According to r²SCAN+rVV10, Li₂Tl₂GeTe₄ [Ibam, No. 72] has a calculated smallest direct band-gap energy Eg,dir of 0.96 eV.
At the HSE06 level, Ag3Ge5P6 [I-43m] shows a calculated smallest direct band-gap energy Eg,dir of 0.97 eV. Experiment gives it a band gap of 0.76 eV (single crystal, p-type).
According to HSE06, titanium(IV) carbonate [P2₁/c, No. 14] has a calculated smallest direct band-gap energy Eg,dir of 3.70 eV.
According to HSE06, Ca₃AlN₃ [P6₃/m, No. 176] has a calculated smallest direct band-gap energy Eg,dir of 1.78 eV.
At the HSE06 level, BaLaAuS₃ [Cmcm, No. 63] shows a calculated smallest direct band-gap energy Eg,dir of 2.74 eV.
According to HSE06, half-Heusler ScPtSb has a calculated smallest direct band-gap energy Eg,dir of 1.30 eV.
According to HSE06+D3, In2SnSe [I-42d] has a calculated smallest direct band-gap energy Eg,dir of 0.30 eV, a calculated band gap with SOC of 0.21 eV, a crystallographic density Dx of 5.62 g/cm3 and an E_hull (compound itself excluded from the hull) of 91 meV atom⁻¹.
At the HSE06 level, Mg2GaPN4 [Pmn21] shows a calculated smallest direct band-gap energy Eg,dir of 4.07 eV, a calculated band gap with SOC of 4.07 eV, a crystallographic density Dx of 3.89 g/cm3 and an E_hull (compound itself excluded from the hull) of 32 meV atom⁻¹.
At the HSE06 level, Zn₂TaN₃ [Cmc2₁, No. 36] shows a calculated smallest direct band-gap energy Eg,dir of 3.57 eV and a calculated band gap with SOC of 3.48 eV. As measured, Zn2TaN3 (alloy, P63mc) has a band gap of 2.4 eV (film, UV-Vis absorption).
According to HSE06, Li₄TeO₅ [P1̄, No. 2] has a calculated smallest direct band-gap energy Eg,dir of 5.08 eV.
According to HSE06, Y₇Cu₃Te₁₂ [P1, No. 1] has a calculated smallest direct band-gap energy Eg,dir of 1.77 eV and a calculated band gap with SOC of 0.71 eV.
According to HSE06, CdZn3S4 [I-42m] has a calculated smallest direct band-gap energy Eg,dir of 2.99 eV and a calculated band gap with SOC of 2.97 eV. Measurements on Cd0.25Zn0.75S (alloy, P63mc) find a band gap of 3.2 eV (film, optical absorption).
At the HSE06 level, Cs2NaGdCl6 [Fm-3m] shows a calculated smallest direct band-gap energy Eg,dir of 6.33 eV.
At the HSE06+D3 level, Li₂MgGeTe₄ [I4̄, No. 82] shows a calculated smallest direct band-gap energy Eg,dir of 2.20 eV, a calculated band gap with SOC of 1.57 eV, a crystallographic density Dx of 4.43 g/cm3 and an E_hull (compound itself excluded from the hull) of 68 meV atom⁻¹.
At the HSE06 level, silver zinc pyrophosphate [P4₂/mnm, No. 136] shows a calculated smallest direct band-gap energy Eg,dir of 4.04 eV.
According to HSE06, Cu₂Ga₂TeS₃ [C2, No. 5] has a calculated smallest direct band-gap energy Eg,dir of 1.80 eV and a calculated band gap with SOC of 1.76 eV.
According to HSE06, Ga(IO3)3 [P63] has a calculated smallest direct band-gap energy Eg,dir of 5.12 eV, a crystallographic density Dx of 5.06 g/cm3 and an E_hull (compound itself excluded from the hull) of -37 meV atom⁻¹. In experiments on Ga(IO3)3 (P63), the optical gap is 3.94 eV (at an unstated temperature, by optical measurement).
According to HSE06, YInTe₂ [R3̄m, No. 166] has a calculated smallest direct band-gap energy Eg,dir of 1.37 eV and a calculated band gap with SOC of 0.34 eV.
At the HSE06 level, SrAl2O4 [C2] shows a calculated smallest direct band-gap energy Eg,dir of 6.05 eV. Measurements on SrAl2O4 (P21) find a band gap of 6.5 eV.
At the HSE06 level, CdInBr₃ [Pnma, No. 62] shows a calculated smallest direct band-gap energy Eg,dir of 2.91 eV and a calculated band gap with SOC of 2.64 eV.
According to HSE06, KCuTe [P6₃/mmc, No. 194] has a calculated smallest direct band-gap energy Eg,dir of 1.65 eV and a calculated band gap with SOC of 1.47 eV.
According to HSE06+D3, AgZn₂InTe₄ [I4̄2m, No. 121] has a calculated smallest direct band-gap energy Eg,dir of 1.66 eV, a calculated band gap with SOC of 1.38 eV, a crystallographic density Dx of 6.01 g/cm3 and an E_hull (compound itself excluded from the hull) of 8 meV atom⁻¹.
At the r²SCANh level, Ba₂Fe₂OS₂F₂ [I4/mmm, No. 139] shows a calculated smallest direct band-gap energy Eg,dir of 2.27 eV, a calculated band gap with SOC of 2.20 eV, a crystallographic density Dx of 5.17 g/cm3 and an E_hull (compound itself excluded from the hull) of 11 meV atom⁻¹.
According to HSE06, CuIn₅Se₄S₄ [P4̄2m, No. 111] has a calculated smallest direct band-gap energy Eg,dir of 1.36 eV and a calculated band gap with SOC of 1.34 eV. When CuIn5Se4S4 (phase not stated) is measured, the band gap is 1.3 eV (film, spray pyrolysis).